DFT results

## PtBrCl [R3̄m, #166]
r²SCAN+rVV10 results
calculated band gap: 1.69 eV

## Cu₂CdSiSe₄ [Pmn2₁, #31]
HSE results
calculated band gap: 1.58 eV

## bismuth iron oxide Bi₂FeO₆ [P321, #150]
HSE results
calculated band gap: 0.85 eV

## GeAs [C2/m]
DD-r²SCANH with spin-orbit coupling results
calculated band gap: 0.65 eV
measured: band gap 0.8 eV (monoclinic layered, single crystal, 77 K, scanning tunnelling spectroscopy)